Calculated properties

PBEsol predicts that IrNi₄CuAl₄ (Cm, No. 8) ((100)-plane biaxial strain: -3%) has an average volume per atom of 12 Å^3/atom.

PBEsol gives Cd4Zn2S3Te3 (Cm) (-1% biaxial strain in the (001) plane) an average volume per atom of 27 Å^3/atom.

rev-vdW-DF2 gives SnGeSSe₃ (P3m1, No. 156) ((0001)-plane biaxial strain: +1.6%) (remark: doubtful: it relaxed to a cell whose proportions differ from the given one's by over 8%) an average volume per atom of 24 Å^3/atom.

PET-OMat-S (machine-learned potential) predicts that Nb₃Co₄Ag (P3m1, No. 156) has an average volume per atom of 15 Å^3/atom.

r²SCAN predicts that HgZnSSe (R3m) (+3% biaxial strain in the (0001) plane) has an average volume per atom of 25 Å^3/atom.

PET-OMat-S (machine-learned potential) gives MgIn₂Se₄ (P-42m, No. 111) an average volume per atom of 30 Å^3/atom.

PBEsol gives Ba2SeH2 (I4/mmm) (-0.8% uniaxial strain along [100]) an average volume per atom of 23 Å^3/atom.

PBEsol predicts that TaNbW2Co8 (P3m1) has an average volume per atom of 12 Å^3/atom.

r²SCAN predicts that Zn4InPbSi2As8 (Amm2) (+2% uniaxial strain along [010]) has an average volume per atom of 24 Å^3/atom.

PET-MAD-S 1.6 (machine-learned potential) predicts that SrTaNO2 (Pmc21) has an average volume per atom of 13 Å^3/atom.

rev-vdW-DF2 predicts that Ta3SBr7 (Cm) (+1.5% uniaxial strain along [010]) has an average volume per atom of 25 Å^3/atom.

MACE-MPA-0 (machine-learned potential) predicts that NaAg₂YCl₆ (R3, No. 146) has an average volume per atom of 26 Å^3/atom.

OFR2 predicts that CrAs₂ (Pa-3, No. 205) has an average volume per atom of 18 Å^3/atom.

HSE06 gives V₅W₂ (R-3m, No. 166) an average volume per atom of 14 Å^3/atom.

r2SCAN+D3(BJ) predicts that CH₄N₂Te (P2₁/c, No. 14) has an average volume per atom of 14 Å^3/atom.

PBEsol gives Ba6Mo3O14 (P3) an average volume per atom of 18 Å^3/atom.

PET-OMat-S (machine-learned potential) predicts that SrPd₂Si₂ (P4/nmm, No. 129) has an average volume per atom of 19 Å^3/atom.

r2SCAN+D3(BJ) predicts that Nb₂Se (P4/nmm, No. 129) ((001)-plane biaxial strain: +2%) has an average volume per atom of 19 Å^3/atom. Experiment gives unstrained Nb2Se (C2/m) a volume of 18.51 Å³/atom (diffraction).

GAM gives Si₅Ge₄Sn (Imm2, No. 44) (external pressure of 4 GPa) an average volume per atom of 22 Å^3/atom.

r2SCAN+D4 gives CTe₂ (Cmce, No. 64) (external pressure of 0.5 GPa) an average volume per atom of 33 Å^3/atom.

rev-vdW-DF2 predicts that HfZrMoS6 (P312) (remark: doubtful: the cells may be in different spin or electronic states, so their differences needn't come from the stated change) has an average volume per atom of 20 Å^3/atom.

r²SCAN gives Zr₄TaN₄ (I4/m, No. 87) an average volume per atom of 13 Å^3/atom.

PET-OMat-S (machine-learned potential) gives TaPb₂ (Fddd, No. 70) an average volume per atom of 25 Å^3/atom.

PBEsol predicts that RuAlCo (Pmm2, No. 25) (remark: not the ground state) has an average volume per atom of 12 Å^3/atom.